orthorhombic PbHg₃S₂Se₂ (Pmm2), Aem2 order; r²SCAN; enthalpy of formation -0.26 eV/atom
In3B2P5 (R-3m); MACE-MPA-0 (machine-learned potential) (remark: doubtful: it relaxed to a cell whose proportions differ from the given one's by over 8%); enthalpy of formation 0.30 eV/atom
tetragonal BaAg₂SbSi (I4mm); GGA-PBEsol; enthalpy of formation -0.41 eV/atom
tetragonal SrCrFeP₂ (I4̄m2); DFT-LDA (remark: doubtful: it relaxed to a cell whose proportions differ from the given one's by over 8%); enthalpy of formation -0.84 eV/atom
tetragonal ordered In₀.₅Al₀.₅Se (P4/mmm); DFT-LDA (remark: doubtful: it includes the strain energy of another functional's geometry); enthalpy of formation -0.41 eV/atom
monoclinic In₂Ga₂BAs₅ (C2); r²SCAN; enthalpy of formation -0.18 eV/atom
orthorhombic SrPd₃Ge (Imma); HSE; enthalpy of formation -0.77 eV/atom
Al4B2P5Sb (P3m1); GGA-PBEsol; enthalpy of formation -0.13 eV/atom
SnGe5 (P21/m); TM (remark: doubtful: it includes the strain energy of another functional's geometry); enthalpy of formation 0.04 eV/atom
tetragonal La₄Pb₂O (I4/mmm); HSE (remark: doubtful: it includes the strain energy of another functional's geometry); enthalpy of formation -1.38 eV/atom
orthorhombic Y₂Nb₃FeGe₄ (C222); GGA-PBEsol; enthalpy of formation -0.56 eV/atom
monoclinic C₂₀H₂₈I₂O₄ (P2₁/c); rVV10; enthalpy of formation -0.26 eV/atom
orthorhombic ordered Na₃OCl₀.₅Br₀.₅ (Cmmm); HSE; enthalpy of formation -1.48 eV/atom
tetragonal Zr₂MoSi₂ (P4/mbm); GGA-PBEsol; enthalpy of formation -0.87 eV/atom
Pb2CdZnSe4 (P3m1); DFT-LDA (remark: doubtful: it includes the strain energy of another functional's geometry); enthalpy of formation -0.37 eV/atom
trigonal Cs₂LiCrH₆ (P3̄m1); WC; enthalpy of formation -0.24 eV/atom
Cu2FeSnS4 (I-42m); WC (remark: not the ground state; doubtful: it includes the strain energy of another functional's geometry); enthalpy of formation -0.36 eV/atom [lab value: formation enthalpy -417.3 kJ/mol, or -0.5406 eV/atom (298.15 K, calorimetry of reaction from binary sulfides)]
monoclinic ordered Ta₁.₇₅Nb₀.₂₅C (Pm); GGA-PBEsol; enthalpy of formation -0.65 eV/atom
MgSe2 (C2/c); HSE (remark: doubtful: it includes the strain energy of another functional's geometry); enthalpy of formation -0.84 eV/atom
Fe8GaN4 (I4/m); r²SCAN; enthalpy of formation 0.17 eV/atom
rhombohedral MoNi₃Ag₄ (R3m); GGA-PBEsol; enthalpy of formation 0.30 eV/atom
orthorhombic CePt (Cmcm); AM05 (remark: doubtful: it includes the strain energy of another functional's geometry); enthalpy of formation -0.95 eV/atom [lab value: formation enthalpy -207.6 kJ/mol (298 K, high temperature calorimetry)]
tetragonal Hf₅Se₄ (I4/m); r²SCAN; enthalpy of formation -1.07 eV/atom
tetragonal AgAlTiSe₄ (I4̄); SevenNet-l3i5+D3(BJ) (machine-learned potential); enthalpy of formation -0.67 eV/atom
orthorhombic B₄NAsSb₂ (Amm2); MACE-MPA-0 (machine-learned potential); enthalpy of formation 0.42 eV/atom
cubic TaNi₂ (Fd3̄m); r²SCAN+rVV10; enthalpy of formation -0.22 eV/atom
V3MoC4 (Imma); DFT-LDA (remark: doubtful: it includes the strain energy of another functional's geometry); enthalpy of formation -0.36 eV/atom
tetragonal ZrCo₂P₂ (I4/mmm); WC; enthalpy of formation -1.03 eV/atom
Pd4Ge (P-1); HSE (remark: doubtful: it includes the strain energy of another functional's geometry); enthalpy of formation -0.49 eV/atom
orthorhombic WAs (Cmcm); HSE; enthalpy of formation 0.15 eV/atom
Ca2PdH4 (I4/mmm); RPA@r²SCAN; enthalpy of formation -0.58 eV/atom
PbAu2SiS4 (I222); HSE; enthalpy of formation -0.42 eV/atom